DFT results

## ordered Cs0.25Na0.75Li3GeO4 in I4/m
r2SCAN meta-GGA results
dω_max/dP: 6.8 cm-1/GPa
mode Grüneisen parameter of the highest-frequency phonon: 0.62
lowest mode Grüneisen parameter γi, excluding modes below 50 cm-1: -0.2
bulk modulus: 71 GPa

## Gd2S3-type scandium(III) oxide
r2SCAN meta-GGA results
dω_max/dP: 3.9 cm-1/GPa
mode Grüneisen parameter of the highest-frequency phonon: 1.00
lowest mode Grüneisen parameter γi, excluding modes below 50 cm-1: 0.38
bulk modulus: 175 GPa
expt.: Sc2O3 (Ia-3): bulk modulus = 189 GPa (powder, equation of state)

## Sn4As3 in R-3m
r2SCAN+rVV10 results
dω_max/dP: 2.0 cm-1/GPa
mode Grüneisen parameter of the highest-frequency phonon: 0.64
lowest mode Grüneisen parameter γi, excluding modes below 50 cm-1: 0.3
bulk modulus: 55 GPa

## tetragonal chalcocite (cuprous sulfide)
r2SCAN meta-GGA results
dω_max/dP: 7.4 cm-1/GPa
mode Grüneisen parameter of the highest-frequency phonon: 2.33
lowest mode Grüneisen parameter γi, excluding modes below 50 cm-1: 0.1
bulk modulus: 102 GPa

## MgV4O9 in P4/n
r2SCAN+U results
dω_max/dP: -0.5 cm-1/GPa
mode Grüneisen parameter of the highest-frequency phonon: -0.04
lowest mode Grüneisen parameter γi, excluding modes below 50 cm-1: -0.12
bulk modulus: 75 GPa

## RbSnIO6 in P6322
r2SCAN meta-GGA results
dω_max/dP: 6.7 cm-1/GPa
mode Grüneisen parameter of the highest-frequency phonon: 0.39
lowest mode Grüneisen parameter γi, excluding modes below 50 cm-1: -0.4
bulk modulus: 40 GPa

## MgTi2O2(PO4)2 in P21/c
r2SCAN meta-GGA results
dω_max/dP: 5.3 cm-1/GPa
mode Grüneisen parameter of the highest-frequency phonon: 0.49
bulk modulus: 107 GPa

## weberite strontium pyroantimonate
r2SCAN meta-GGA results
dω_max/dP: 7.6 cm-1/GPa
mode Grüneisen parameter of the highest-frequency phonon: 1.46
lowest mode Grüneisen parameter γi, excluding modes below 50 cm-1: 0.1
bulk modulus: 149 GPa

## Mg5Pd10Si16 in F-43m
r2SCAN meta-GGA results
dω_max/dP: 7.8 cm-1/GPa
mode Grüneisen parameter of the highest-frequency phonon: 1.99
lowest mode Grüneisen parameter γi, excluding modes below 50 cm-1: 0.3
bulk modulus: 124 GPa

## Y2Zn17 in R-3m
r2SCAN meta-GGA results
dω_max/dP: 5.0 cm-1/GPa
mode Grüneisen parameter of the highest-frequency phonon: 1.85
lowest mode Grüneisen parameter γi, excluding modes below 50 cm-1: 1.5
bulk modulus: 95 GPa

## Zn2Ge3O8 in C2/m
r2SCAN meta-GGA results
dω_max/dP: 4.8 cm-1/GPa
mode Grüneisen parameter of the highest-frequency phonon: 1.06
lowest mode Grüneisen parameter γi, excluding modes below 50 cm-1: 0.73
bulk modulus: 168 GPa

## calcium tin oxide (CaSnO3) in Pnma
r2SCAN meta-GGA results
dω_max/dP: 6.0 cm-1/GPa
mode Grüneisen parameter of the highest-frequency phonon: 1.38
lowest mode Grüneisen parameter γi, excluding modes below 50 cm-1: 0.4
bulk modulus: 166 GPa
expt.: bulk modulus = 163 GPa

## zinc-blende mercuric telluride
r2SCAN+rVV10 results
dω_max/dP: 6.0 cm-1/GPa
mode Grüneisen parameter of the highest-frequency phonon: 2.50
lowest mode Grüneisen parameter γi, excluding modes below 50 cm-1: 2.5
bulk modulus: 43 GPa
expt.: bulk modulus = 42.3 GPa (zincblende)

## MgZnSe2 in P-4m2
r2SCAN+rVV10 results
dω_max/dP: 7.2 cm-1/GPa
mode Grüneisen parameter of the highest-frequency phonon: 1.36
lowest mode Grüneisen parameter γi, excluding modes below 50 cm-1: -1.8
bulk modulus: 58 GPa

## BaZnPF in P4/nmm
r2SCAN meta-GGA results
dω_max/dP: 5.0 cm-1/GPa
mode Grüneisen parameter of the highest-frequency phonon: 0.94
lowest mode Grüneisen parameter γi, excluding modes below 50 cm-1: 0.94
bulk modulus: 60 GPa

## suredaite (PbSnS3)
r2SCAN+rVV10 results
dω_max/dP: 4.7 cm-1/GPa
mode Grüneisen parameter of the highest-frequency phonon: 0.50
lowest mode Grüneisen parameter γi, excluding modes below 50 cm-1: -1.0
bulk modulus: 34 GPa

## Ba3Al2Si2 in Immm
r2SCAN meta-GGA results
dω_max/dP: 9.3 cm-1/GPa
mode Grüneisen parameter of the highest-frequency phonon: 0.94
lowest mode Grüneisen parameter γi, excluding modes below 50 cm-1: 0.3
bulk modulus: 37 GPa

## tricopper silicide (Cu3Si) in I4/mmm
r2SCAN meta-GGA results
dω_max/dP: 3.8 cm-1/GPa
mode Grüneisen parameter of the highest-frequency phonon: 2.13
lowest mode Grüneisen parameter γi, excluding modes below 50 cm-1: 2.0
bulk modulus: 162 GPa

## paraelectric barium monoaluminate
r2SCAN meta-GGA results
dω_max/dP: 8.2 cm-1/GPa
mode Grüneisen parameter of the highest-frequency phonon: 0.79
lowest mode Grüneisen parameter γi, excluding modes below 50 cm-1: 0.05
bulk modulus: 94 GPa

## WRu7 in P-6m2
r2SCAN meta-GGA results
dω_max/dP: 2.0 cm-1/GPa
mode Grüneisen parameter of the highest-frequency phonon: 2.78
lowest mode Grüneisen parameter γi, excluding modes below 50 cm-1: 1.9
bulk modulus: 334 GPa

## BaBiO(BO3) in Pnma
r2SCAN meta-GGA results
dω_max/dP: 10.1 cm-1/GPa
mode Grüneisen parameter of the highest-frequency phonon: 0.39
lowest mode Grüneisen parameter γi, excluding modes below 50 cm-1: -0.57
bulk modulus: 51 GPa

## tantalum diarsenide (TaAs2) in C2/m
r2SCAN meta-GGA results
dω_max/dP: 3.6 cm-1/GPa
mode Grüneisen parameter of the highest-frequency phonon: 1.84
lowest mode Grüneisen parameter γi, excluding modes below 50 cm-1: 0.4
bulk modulus: 142 GPa

## hexagonal Ga2S3 in P61
r2SCAN meta-GGA results
dω_max/dP: 3.3 cm-1/GPa
mode Grüneisen parameter of the highest-frequency phonon: 0.30
lowest mode Grüneisen parameter γi, excluding modes below 50 cm-1: -0.2
bulk modulus: 36 GPa
expt.: Ga2S3 (Cc): bulk modulus = 47 GPa (powder, high-pressure X-ray diffraction)

## YCo2Ge2 in I4/mmm
r2SCAN meta-GGA results
dω_max/dP: 4.0 cm-1/GPa
mode Grüneisen parameter of the highest-frequency phonon: 1.66
lowest mode Grüneisen parameter γi, excluding modes below 50 cm-1: 1.4
bulk modulus: 122 GPa

## SrAlSi in P-6m2
r2SCAN meta-GGA results
dω_max/dP: 7.9 cm-1/GPa
mode Grüneisen parameter of the highest-frequency phonon: 0.96
lowest mode Grüneisen parameter γi, excluding modes below 50 cm-1: 0.96
bulk modulus: 53 GPa

## matlockite (PbClF) in P4/nmm
r2SCAN meta-GGA results
dω_max/dP: 4.6 cm-1/GPa
mode Grüneisen parameter of the highest-frequency phonon: 0.85
lowest mode Grüneisen parameter γi, excluding modes below 50 cm-1: 0.85
bulk modulus: 54 GPa

## Ti3InN in Cmcm
r2SCAN meta-GGA results
dω_max/dP: 4.9 cm-1/GPa
mode Grüneisen parameter of the highest-frequency phonon: 1.09
lowest mode Grüneisen parameter γi, excluding modes below 50 cm-1: 0.8
bulk modulus: 138 GPa

## Sc3Ti5N8 in R-3m
r2SCAN meta-GGA results
dω_max/dP: 3.2 cm-1/GPa
mode Grüneisen parameter of the highest-frequency phonon: 1.28
lowest mode Grüneisen parameter γi, excluding modes below 50 cm-1: 1.07
bulk modulus: 263 GPa

## B20 iron monogermanide
r2SCAN meta-GGA results
dω_max/dP: 4.9 cm-1/GPa
mode Grüneisen parameter of the highest-frequency phonon: 1.84
lowest mode Grüneisen parameter γi, excluding modes below 50 cm-1: 1.56
bulk modulus: 106 GPa
expt.: bulk modulus = 130 GPa (cubic B20, 295 K, high-pressure synchrotron powder diffraction)

## Ba2MnS3 in Pnma
r2SCAN+rVV10 results
dω_max/dP: 5.5 cm-1/GPa
mode Grüneisen parameter of the highest-frequency phonon: 0.83
lowest mode Grüneisen parameter γi, excluding modes below 50 cm-1: 0.6
bulk modulus: 48 GPa

## Hf2ZrC3 in P-3m1
r2SCAN meta-GGA results
dω_max/dP: 3.1 cm-1/GPa
mode Grüneisen parameter of the highest-frequency phonon: 1.12
lowest mode Grüneisen parameter γi, excluding modes below 50 cm-1: 1.12
bulk modulus: 240 GPa

## BiTe in P-3m1
r2SCAN+rVV10 results
dω_max/dP: 2.0 cm-1/GPa
mode Grüneisen parameter of the highest-frequency phonon: 0.40
lowest mode Grüneisen parameter γi, excluding modes below 50 cm-1: 0.0
bulk modulus: 30 GPa